Simulation summary

ThCuAsSe [No. 62] by DFT (r2SCAN) -> theoretical density 8.14 g cm⁻³, formation energy ΔEcp relative to the most competing phases 86 meV per atom, cohesive energy 4.96 eV per atom
platinum indium telluride PtIn2Te5 [No. 164] by r²SCAN+rVV10 -> net spin moment 0.0 μ_B/atom
InAlNbSe5 [C2] by r²SCAN+rVV10 -> theoretical density 5.14 g cm⁻³, formation energy ΔEcp relative to the most competing phases 37 meV per atom, cohesive energy 4.20 eV per atom, D(EF) 0.21 per eV per atom
molybdenum iron silicide MoFeSi [No. 62] by DFT (r2SCAN) -> frequency of the lowest Γ-point optical mode 122 1/cm, maximum phonon frequency ω_max at the Gamma point (no NAC) 438 1/cm
vanadium dioxide [No. 15] by r²SCAN+U (remark: the magnetic order is undecided) -> largest local moment 1.50 μB, magnetisation μ0M 0.33 T, energy advantage of parallel spin alignment over the best alternative arrangement 0.9 meV per magnetic atom
V6CSb2Te2(11-20) slab [No. 166] by DFT (PBEsol) -> γ_surf 1.2 J/m²
cuprous ferrite [No. 92] by hybrid DFT (HSE06) -> net spin moment 0.0 μ_B/atom; vs experiment: CuFeO2 (delafossite, rhombohedral, R-3m): saturation moment per atom = 1.25 μB (powder, in a saturating field, 8 K, pulsed-field magnetization)
ilmenite-type NiMnO3 [R-3], start: r²SCAN by DFT (r²SCAN) -> energy gap Eg of the r²SCAN calculation used as input to G₀W₀ 1.73 eV
strontium ruthenium molybdenum oxide Sr4Ru2MoO12 [No. 148] by DFT (r2SCAN) -> enthalpy of formation -2.3 eV per atom
titanium copper phosphide TiCu3P2 [No. 166] by r²SCAN+rVV10 -> enthalpy of formation -0.4 eV per atom
Mn-Co-Pd compound Mn2CoPd [No. 225] by DFT (r2SCAN) -> bulk modulus 153 GPa
CoNi2 [Pnma] by DFT (r2SCAN) -> theoretical density 9.22 g cm⁻³, cohesive energy 4.66 eV per atom, D(EF) 1.05 per eV per atom